gold, at a pressure of 1.5 GPa / PBE+SOC / density of states within about 0.2 eV of the Fermi level 0.293 states/eV per atom / mean Fermi velocity 13.06 10⁵ m/s
tantalum [Im-3m], (001)-plane biaxial strain: +0.5% / GGA-PBE / density of states within about 0.2 eV of the Fermi level 1.359 states/eV per atom / mean Fermi velocity 5.836 10⁵ m/s / Drude plasma energy (mean over directions) 8.678 eV / Drude plasma energy (in the basal plane) 8.635 eV / Drude plasma energy (along c) 8.763 eV / resistivity times mean free path, ρλ (mean over directions) 4.316 10⁻¹⁶ Ω m² [experiment: unstrained Ta (Im-3m): plasma energy 7.2 eV (295 K, Drude fit), plasma energy 6.2 eV]